First-principles data

With r²SCAN, we obtain for an O atom (bonded to 2 In and 2 Zn; to 2 In and 1 Zn without the defect; 3.90 Å from the defect) at interstitial H (charge +1; as a hydroxyl; nearest metals Zn at 2.4 Å, Zn at 2.6 Å, Zn at 2.8 Å, Ga at 2.9 Å and In at 3.0 Å) in amorphous mixed oxide of indium, gallium and zinc in the atomic proportions 1:1:2 (remark: such values missed their lab check; a learned potential made the glass; includes a lasting rearrangement of the glass) a ¹⁷O quadrupole coupling C_Q (eQV_zz/h) of -1.90 MHz and an EFG asymmetry parameter η of 0.70.

Calculations on ZrSi2 (space group #63) (C49 structure, axes c < a < b) with PBEsol yield a unit-cell edge length a of 3.675 angstrom, a lattice parameter b of 14.573 angstrom and a cell length c of 3.659 angstrom. Experimentally, it has a = 3.72, b = 14.76, c = 3.67 Å (diffraction, on the paper's own axes).

Calculations on an O atom (bonded to 3 Ga; 2.79 Å from the defect) at an O vacancy holding two H (charge +2; as one H on metal and a hydroxyl; the missing O was bonded to 3 Ga; nearest metals Ga at 1.9 Å, Ga at 2.2 Å, Ga at 2.3 Å, In at 3.5 Å and Ga at 3.7 Å) in In-Ga-O in the amorphous phase (In:Ga at. ratio 1:5) with r²SCAN (remark: such values missed their lab check; a learned potential made the glass) yield a ¹⁷O quadrupole coupling C_Q (eQV_zz/h) of 4.75 MHz and an EFG asymmetry parameter η of 0.69.

With r2SCAN+rVV10, we obtain for the reaction Mg-O + NH3 → Mg-NH2 + H-O of one molecule with one Mg-O bond in MgSiO3 in the amorphous state (at one 1.91 Å bond picked for a low transition state, with the attacked Mg bonded to 5 O, and the leaving O to 1 Si and 2 Mg at angles of 88° and 170° to the bond, before the molecule comes) (remark: a learned potential made the glass) a partial charge of the attacked magnesium from Bader analysis of 1.72 e and an atoms-in-molecules (AIM) net charge of the leaving oxygen of -1.64 e.

Calculations on the band of the symmetric Pt-O stretch of O bonded to three Pt (one mode per cell) at the reacting site after the step MoO2Cl2 → MoOCl2* + O* on bare Pt(111) (1.1 nm² cell) with rev-vdW-DF2 (remark: the product may have lower forms) yield an average length of the stretching bonds of 2.051 angstrom.

With PBEsol (partly with r2SCAN force constants) + T-matrix and Boltzmann transport, we obtain for interstitial Ti in cubic BAs (space group F-43m) (charge +1, 3 unpaired electrons, no free-carrier scattering, 1e20 defects/cm³) (remark: the same calculation in r2SCAN missed its lab check on dopants that give free carriers; leaves out scattering by the defect's spin or reorientation) a relative reduction in κph (300 K) of 89 % and an additional thermal resistivity at 300 K of 6.8 m K/kW.

With HSE06 (relaxed in HSE06), we obtain for O interstitial in an amorphous In-Ga mixed oxide (In:Ga = 1:1 by moles of metal) (at a site where it rests at charge 0 as a peroxide ion, with O bonded to Ga at 1.91 Å, In at 2.38 Å, and O bonded to In at 2.12 Å, In at 2.13 Å) (remark: a learned potential made the glass; not checked against measurements, and a related check on crystals missed; one site in one model) an E_CBM - E(0/-1) of 0.34 eV, an E_CBM - E(-1/-2) of 1.12 eV, an E(0/-2) - E_VBM of 1.91 eV, an E(0/-1) - E_VBM of 2.30 eV and an E(-1/-2) - E_VBM of 1.53 eV.

Calculations on the oxygen-scandium pair (OC–ScSi) in 4H-SiC (space group #186) (4H polytype, charge 0, spin 1/2, on the hexagonal site of C and the quasi-cubic site of Si, about C1 symmetry, nucleus: Sc with 1 O at 2.05 Å and 3 C at 2.11 to 2.15 Å, part of the defect, 3.05 Å from the atom with the most spin) with HSE06 (remark: transition-metal guests' couplings missed their lab check) yield a ⁴⁵Sc isotropic hfc constant of 30.6 MHz and an axial ⁴⁵Sc HFC parameter b (A∥ = A_iso + 2b) of 13.5 MHz.